Simulation summary

double perovskite Sr2NiMoO6 [I4/m], under uniaxial strain of +1% in the [100] direction | PET-OMat-S (machine-learned potential) | volume: 13 Å³ per atom [experimental value: unstrained Sr2NiMoO6 (I4/m): volume = 12.16 Å³/atom (diffraction)]
PbSnO2, isolated sheet, uniaxial strain of +2% in the sheet plane, transverse to the shortest primitive vector, no Poisson relaxation | optB88-vdW | electron effective mass: 0.52 m_e